At the r2SCAN+rVV10 level, Li2MgSe2 in #164 (remark: without LO-TO splitting) shows a top zone-centre optical mode of 371 cm-1.

According to r2SCAN+rVV10, zirconium nitride iodide in #119 (remark: without LO-TO splitting) has a top zone-centre optical mode of 645 cm-1.

At the r2SCAN level, Ca2LuAsO6 in #148 (remark: without LO-TO splitting) shows a top zone-centre optical mode of 780 cm-1.

At the r2SCAN level, GaSbO3 in #7 (remark: without LO-TO splitting) shows a top zone-centre optical mode of 845 cm-1.

According to r2SCAN+rVV10, TlTaBr8 in P-1 (remark: without LO-TO splitting) has a top zone-centre optical mode of 250 cm-1.

At the r2SCAN+rVV10 level, Li3Bi3Se2S4 in C2/m (remark: without LO-TO splitting) shows a top zone-centre optical mode of 276 cm-1.

At the r2SCAN level, Cs3AgO in R-3 (remark: without LO-TO splitting) shows a top zone-centre optical mode of 275 cm-1.

At the r2SCAN+rVV10 level, ordered Sr0.5Ca0.5I0.5Cl1.5 in #4 (remark: without LO-TO splitting) shows a top zone-centre optical mode of 240 cm-1.

At the r2SCAN level, Na2(BF4)(BH4) in #156 (remark: without LO-TO splitting) shows a top zone-centre optical mode of 2447 cm-1.

At the r2SCAN+rVV10 level, LiTl2YF6 in #225 (remark: without LO-TO splitting) shows a top zone-centre optical mode of 486 cm-1.

At the r2SCAN level, Si2O(PO4)2 in #12 (remark: without LO-TO splitting) shows a top zone-centre optical mode of 1283 cm-1.

According to r2SCAN, MgPtO3 in #161 (remark: without LO-TO splitting) has a top zone-centre optical mode of 644 cm-1.

At the r2SCAN level, Lu5(BO3)3(CO3)3 in #143 (remark: without LO-TO splitting) shows a top zone-centre optical mode of 1600 cm-1.

At the r2SCAN+D4 level, scandium oxyiodide in #14 (remark: without LO-TO splitting) shows a top zone-centre optical mode of 558 cm-1.

At the r2SCAN+rVV10 level, LaScS3 in #62 (remark: without LO-TO splitting) shows a top zone-centre optical mode of 362 cm-1.

At the r2SCAN level, La3O4Br in R-3m (remark: without LO-TO splitting) shows a top zone-centre optical mode of 595 cm-1.

According to r2SCAN+rVV10, Cu2ZnCl4 in #121 (remark: without LO-TO splitting) has a top zone-centre optical mode of 288 cm-1.

According to r2SCAN+rVV10, RbB2F7 in #5 (remark: without LO-TO splitting) has a top zone-centre optical mode of 1256 cm-1.

According to r2SCAN+rVV10, tin monosulfide in #129 (remark: without LO-TO splitting) has a top zone-centre optical mode of 269 cm-1.

At the r2SCAN level, Na2TiSi4O11 in I4 (remark: without LO-TO splitting) shows a top zone-centre optical mode of 1128 cm-1.

At the r2SCAN+rVV10 level, sodium orthoantimonate in #13 (remark: without LO-TO splitting) shows a top zone-centre optical mode of 668 cm-1.

At the r2SCAN level, KPt2S3 in R-3m (remark: without LO-TO splitting) shows a top zone-centre optical mode of 353 cm-1.

According to r2SCAN+rVV10, KNaBe2F6 in C2/c (remark: without LO-TO splitting) has a top zone-centre optical mode of 979 cm-1.

At the r2SCAN level, LiBiSe2 in #141 (remark: without LO-TO splitting) shows a top zone-centre optical mode of 171 cm-1.

According to r2SCAN, K2Pb2O3 in #155 (remark: without LO-TO splitting) has a top zone-centre optical mode of 616 cm-1.

According to r2SCAN+rVV10, LiInBr4 in #82 (remark: without LO-TO splitting) has a top zone-centre optical mode of 325 cm-1.

According to r2SCAN, PdV2O6 in #10 (remark: without LO-TO splitting) has a top zone-centre optical mode of 1019 cm-1.

At the r2SCAN level, LiSrBr3 in Cmcm (remark: without LO-TO splitting) shows a top zone-centre optical mode of 318 cm-1.

According to PBEsol, NaNO3 in Cc (remark: without LO-TO splitting) has a top zone-centre optical mode of 1385 cm-1. In the lab, NaNO3 (R-3c) shows a highest zone-centre phonon of 1384 cm⁻¹ (powder, film, micro-Raman).

According to r2SCAN+rVV10, Rb5K7Se6 in Amm2 (remark: without LO-TO splitting) has a top zone-centre optical mode of 164 cm-1.

According to r2SCAN, YAgS2 in #227 (remark: without LO-TO splitting) has a top zone-centre optical mode of 286 cm-1.

At the r2SCAN+rVV10 level, Cd2Ru(CN)6 in P-31m (remark: without LO-TO splitting) shows a top zone-centre optical mode of 2168 cm-1.